* layered LiCoO2 (R-3m), at 15 GPa: r²SCAN average volume per atom 7 Å³ per atom; vs measured: LiCoO2 (R-3m) at ambient pressure: volume 8.06 Å³/atom (diffraction)
* L12 GeNi3, +0.8% [111] uniaxial strain: GGA-PBEsol average volume per atom 11 Å³ per atom
* cubic perovskite CsF3Hg: optB88-vdW average volume per atom 20 Å³ per atom; vs measured: volume 19.09 Å³/atom (diffraction)
* AlAs, +2.25% [111] uniaxial strain: GGA-PBE average volume per atom 24 Å³ per atom; vs measured: unstrained AlAs (F-43m): volume 22.67 Å³/atom (diffraction)
* CuZr (P4/nmm): rVV10 average volume per atom 18 Å³ per atom
* hexagonal La2O2S, at p = 8 GPa: GGA-PBEsol average volume per atom 18 Å³ per atom; vs measured: La2O2S (P-3m1) at ambient pressure: volume 19.70 Å³/atom (diffraction)
* AsGa, biaxially strained by -2% in the (001) plane: GGA-PBEsol average volume per atom 22 Å³ per atom; vs measured: unstrained AsGa (F-43m): volume 22.59 Å³/atom (diffraction)
* half-Heusler AlLiSi: rSCAN average volume per atom 17 Å³ per atom; vs measured: volume 17.38 Å³/atom (diffraction)
* B2 AuZn: GGA-PBEsol average volume per atom 15 Å³ per atom; vs measured: volume 15.48 Å³/atom (diffraction)
* SrGe4 (I4/mmm): MACE-MPA-0 (machine-learned potential) average volume per atom 23 Å³ per atom
* C2HfSi (P-4m2): r²SCAN average volume per atom 13 Å³ per atom
* bcc Ta, at p = 1.5 GPa: GGA-PBEsol average volume per atom 18 Å³ per atom; vs measured: Ta (Im-3m) at ambient pressure: volume 18.06 Å³/atom (diffraction)
* cubic BAs (F-43m), +1.5% biaxial strain in the (001) plane: PET-OMAD-S (machine-learned potential) average volume per atom 14 Å³ per atom; vs measured: unstrained BAs (F-43m): volume 13.63 Å³/atom (diffraction)
* CdSSeZn (P3m1): MACE-MPA-0+D3(BJ) (machine-learned potential) average volume per atom 24 Å³ per atom
* zinc-blende CdSe, biaxially strained by +2.4% in the (001) plane: PET-MAD-S 1.6 (machine-learned potential) average volume per atom 29 Å³ per atom; vs measured: unstrained CdSe (P63mc): volume 28.05 Å³/atom (diffraction)
* Ir: r²SCAN average volume per atom 14 Å³ per atom; vs measured: volume 14.15 Å³/atom (diffraction)
* CuLi2Sb (F-43m): rVV10 average volume per atom 16 Å³ per atom
* BP (Fm-3m): PET-MAD-S 1.6 (machine-learned potential) average volume per atom 10 Å³ per atom; vs measured: BP (F-43m): volume 11.68 Å³/atom (diffraction)
* YAl2Si2 (P-3m1): GGA-PBEsol average volume per atom 20 Å³ per atom; vs measured: volume 20.06 Å³/atom (diffraction)
* Al2CuRh (P4/mmm): PET-OMAD-S (machine-learned potential) average volume per atom 13 Å³ per atom
* Ag2InSn (P4/mmm): r²SCAN average volume per atom 21 Å³ per atom
* Ag2BC2 (I4/mmm): vdW-DF-C09 average volume per atom 12 Å³ per atom
* SrPd2P2 (Fmmm): AM05 average volume per atom 17 Å³ per atom; vs measured: SrPd2P2 (I4/mmm): volume 17.48 Å³/atom (diffraction)
* AgNi (P-3m1): GGA-PBEsol average volume per atom 14 Å³ per atom